First-principles data

r2SCAN gives Ge3SiO8 (C2, No. 5) a hole effective mass (harmonic mean over directions) of 2.932 m_0.
r²SCAN+rVV10 gives Ge a volume of 22.6 Å3/atom. In experiments on it, the volume is 22.64 Å³/atom (298 K, diffraction).
GW (G₀W₀@PBE) gives W2S3Se (P2_1/m, No. 11) a theoretical band gap of 1.34 eV.
PBE predicts that AgCuSn (I4mm, No. 107) (pressurized to 16 GPa) has a volume of 16.0 Å3/atom.
LDA predicts that Li2NbVF6 (R3, No. 146) (shear strain of +1.12% between the [0001] and [11-20] directions) (remark: doubtful) has a theoretical minimum direct band gap of 0.507 eV.
PET-OMat-S (machine-learned potential) predicts that TaRhCo2 (P4/mmm) has a softest optical mode frequency at q = 0 (negative if unstable) of 135.4 cm-1.
r2SCAN predicts that Ga2AlAs2Sb (P3m1, No. 156) has an E_f of -0.39 eV per atom.
SCAN predicts that PdSe2 (Pbca, No. 61) has a theoretical band gap of 0.00 eV. In experiments on it, the band gap is 0.4 eV (orthorhombic, polycrystal, thermal gap, p-type).
r2SCAN predicts that W has a volume of 15.7 Å3/atom. When it is measured, the volume is 15.85 Å³/atom (298 K, diffraction).
RPBE gives K2PdBr4 (P4/mmm, No. 123) a conduction-band effective mass of 1.01 m_0.
PET-MAD-S 1.6 (machine-learned potential) gives Si8Ge7C (F-43m) (+1% biaxial strain in the (001) plane) a volume of 19.9 Å3/atom.
r2SCAN gives GaSb2 (Pa-3, No. 205) a softest optical mode frequency at q = 0 (negative if unstable) of 34.84 cm-1.